DFT results

When Ca2SrP2O8 [R-3m, no. 166] (uniaxially strained by +3.6% along [0001]) is calculated with PBEsol+D3(BJ), the volume per atom is 11.5 A^3/atom. Measurements on unstrained La2O2S (P-3m1) find a volume of 19.70 Å³/atom (diffraction). We ran PBEsol on hexagonal lanthanum oxysulfide ((11-20)-plane biaxial strain: +2.4%) and found that its volume per atom is 19.7 A^3/atom. When Ge3Hf3N8 [P-6] is calculated with PBE, the volume per atom is 15.0 A^3/atom. We ran r2SCAN+rVV10 on ordered W0.5Mo0.5N [Pmm2, no. 25] (uniaxially strained by +1.5% along [010]) and found that its volume per atom is 10.2 A^3/atom. In the lab, Ga2O3 (C2/m) shows a volume of 10.44 Å³/atom (273 K, diffraction). When Ga2O3 [R3m] is calculated with r2SCAN+SOC, the volume per atom is 10.2 A^3/atom. When ordered Mg0.5Cd0.25Zn0.25O [P4/mmm, no. 123] is calculated with PBEsol, the volume per atom is 10.7 A^3/atom. When Ga3Al3N3As2P [P31m] (-1.2% biaxial strain in the (0001) plane) is calculated with r2SCAN, the volume per atom is 15.9 A^3/atom. When SnIn [Imma] is calculated with PBEsol, the volume per atom is 25.8 A^3/atom. As measured, unstrained Mo6SnS8 (R-3) has a volume of 18.39 Å³/atom (diffraction). When Mo6SnS8 [R-3] (+1.6% biaxial strain in the (10-10) plane) is calculated with PBEsol, the volume per atom is 18.2 A^3/atom. When Pt2Al3 [P-3m1, no. 164] (at 16 GPa) is calculated with rVV10, the volume per atom is 15.2 A^3/atom. We ran MACE-MPA-0 (machine-learned potential) on SnGe5N8 [R-3m] (-2.4% biaxial strain in the (11-20) plane) and found that its volume per atom is 10.5 A^3/atom. When CsKPtF6 [F-43m, no. 216] is calculated with PBEsol, the volume per atom is 18.3 A^3/atom. We ran EAM (force field) on Fe2Co3PtNi2 [Pmmm] and found that its volume per atom is 11.4 A^3/atom. In experiments on unstrained CdS (F-43m), the volume is 24.81 Å³/atom (diffraction). When cadmium sulphide [P3m1, no. 156] ((0001)-plane biaxial strain: +1.5%) is calculated with r2SCAN, the volume per atom is 25.9 A^3/atom. When Al3NbC4 [Cmmm, no. 65] is calculated with r2SCAN, the volume per atom is 10.1 A^3/atom. We ran PET-MAD-S 1.6 (machine-learned potential) on ZrTa4C5 [R-3m, no. 166] (uniaxially strained by +0.8% along [0001]) and found that its volume per atom is 11.5 A^3/atom.